Simulation summary

We ran r2SCAN meta-GGA on HfTiCSi (space group R3m, #160) and found that its lattice constant a is 3.183 Å, its lattice constant c is 19.57 Å, its density is 7.729 g/cm³ and its mean distance to the nearest neighbour is 2.316 Å.
When Zr₂TiWSi₄ (space group Pm, #6) (+1.5% biaxial strain in the (001) plane) is calculated with r2SCAN meta-GGA, the lattice constant a is 5.193 Å, the lattice constant b is 3.796 Å, the lattice constant c is 6.572 Å, the density is 6.752 g/cm³, the mean distance to the nearest neighbour is 2.550 Å and the shortest distance from W to its first shell of neighbours is 2.597 Å.
We ran HSE06+D3 on C₁₀H₁₀Fe (space group P2₁/c, #14) (at 4 GPa) and found that its lattice constant a is 5.329 Å, its lattice constant b is 7.662 Å, its lattice constant c is 9.278 Å, its density is 1.954 g/cm³, its mean distance to the nearest neighbour is 1.120 Å and its shortest distance from Fe to its first shell of neighbours is 2.025 Å.
When B₄N₂PAs (space group P3m1, #156) is calculated with r2SCAN meta-GGA, the lattice constant a is 2.946 Å, the lattice constant c is 9.871 Å, the density is 3.964 g/cm³ and the mean distance to the nearest neighbour is 1.713 Å.
When C₁₀H₄F₂O₂S (space group Pnma, #62) is calculated with HSE06+D3, the lattice constant a is 19.96 Å, the lattice constant b is 11.48 Å, the density is 1.735 g/cm³ and the mean distance to the nearest neighbour is 1.258 Å. Experiment gives C10H4F2O2S (Pnma) a = 19.837 Å (single crystal, 120 K, single-crystal X-ray diffraction, on the paper's own axes).
When TlCu₃Se₂ (space group C2/m, #12) (+1.5% biaxial strain in the (001) plane) is calculated with HSE06 hybrid DFT, the lattice constant a is 15.47 Å, the lattice constant b is 4.068 Å, the lattice constant c is 8.446 Å, the density is 7.457 g/cm³, the mean distance to the nearest neighbour is 2.574 Å and the shortest distance from Se to its first shell of neighbours is 2.393 Å.
We ran HSE06 hybrid DFT on Rb₂CuAgHfTe₄ (space group C222, #21) (at 2 GPa) and found that its lattice constant a is 6.360 Å, its lattice constant b is 14.49 Å, its lattice constant c is 6.167 Å, its density is 6.027 g/cm³, its mean distance to the nearest neighbour is 2.891 Å and its shortest distance from Te to its first shell of neighbours is 2.632 Å.
When Sn4Ge10SiC (space group P1) (-2.25% biaxial strain in the (001) plane) is calculated with r2SCAN meta-GGA, the lattice constant a is 6.835 Å, the lattice constant b is 7.966 Å, the lattice constant c is 8.201 Å, the density is 5.582 g/cm³, the mean distance to the nearest neighbour is 2.334 Å and the shortest distance from C to its first shell of neighbours is 2.026 Å.
We ran r2SCAN meta-GGA on CaSeO3 (space group P21/c) (+1.5% biaxial strain in the (010) plane) and found that its lattice constant a is 6.497 Å, its lattice constant b is 6.765 Å, its lattice constant c is 8.314 Å, its density is 3.808 g/cm³, its mean distance to the nearest neighbour is 1.839 Å and its shortest distance from O to its first shell of neighbours is 1.702 Å.
When Pd₉AuSn₂ (space group P4/mmm, #123) is calculated with DFT (PBEsol), the lattice constant a is 3.976 Å, the lattice constant c is 11.77 Å, the density is 12.43 g/cm³ and the mean distance to the nearest neighbour is 2.778 Å.
We ran r2SCAN meta-GGA on Hf₃C₂Sb (space group P6₃/mmc, #194) (+1.5% biaxial strain in the (0001) plane) and found that its lattice constant a is 3.411 Å, its lattice constant c is 18.94 Å, its density is 11.85 g/cm³, its mean distance to the nearest neighbour is 2.407 Å, its shortest distance from Hf to its first shell of neighbours is 2.263 Å and its longest distance from Hf to its first shell of neighbours is 2.395 Å.
When CaZrN₂ (space group R-3m, #166) is calculated with r2SCAN meta-GGA, the lattice constant a is 3.310 Å, the lattice constant c is 16.79 Å, the density is 4.982 g/cm³ and the mean distance to the nearest neighbour is 2.316 Å.